Simulation summary

When hexagonal PdNiP (space group P-62m) is calculated with PBEsol, the V/N is 12.2 Å^3/atom.
We ran WC on tetragonal WRu4Al3 (space group I4/mmm) (-2.25% uniaxial strain along [100]) and found that its mean density of states in a window of roughly ±0.2 eV centred on EF is 0.330 states/eV per atom.
When cubic YGdAl4 (space group F-43m) is calculated with SOGGA, the magnetization M is 1.26 μB per atom.
When monoclinic Ca2Os2SiGeC (space group Cm) is calculated with LDA, the mean density of states in a window of roughly ±0.4 eV centred on EF is 0.360 states/eV per atom.
In the lab, KGaF4 (Pnma) shows a volume of 14.56 Å³/atom (diffraction). We ran HSE06 on tetragonal KGaF4 (space group P4/mmm) (remark: doubtful: two programs disagree under PBEsol) and found that its V/N is 15.4 Å^3/atom.
When rhombohedral KTlO2 (space group R-3m) is calculated with r2SCAN, the lowest Γ-point phonon frequency excluding acoustic modes (imaginary reported as negative) is 105.6 cm-1, the average high-frequency dielectric constant is 4.559 and the static refractive index n(0) averaged over directions is 2.135.
When rhombohedral Mg2HgZn2Se5 (space group R3m) (+3% uniaxial strain along [11-20]) is calculated with PET-OMat-S+D3(BJ) (machine-learned potential) (remark: without LO-TO splitting), the ω_max(Γ) is 324 cm-1.
We ran r2SCAN on monoclinic Ag2Sc2S3Se (space group C2) and found that its static relative permittivity is 8.9.
We ran PBEsol on AgHg2InSe2S2 (space group Cm) and found that its polycrystalline transverse sound velocity is 1.432 km s⁻¹ and its θD^el is 161.9 K.
We ran r2SCAN on rhombohedral Cs3Rb2CuSb2 (space group R-3m) (+3% shear strain between [0001] and [11-20]) (remark: without LO-TO splitting) and found that its ω_max(Γ) is 231 cm-1.
We ran HSE06 on Cs3Li3Bi2 (space group R-3m) (remark: without LO-TO splitting) and found that its ω_max(Γ) is 419 cm-1.
We ran PBEsol on tetragonal Cu4TiTe4 (space group I-42m) (+0.75% uniaxial strain along [110]) (remark: doubtful) and found that its average high-frequency dielectric constant is 13.67 and its static refractive index n(0) averaged over directions is 3.697.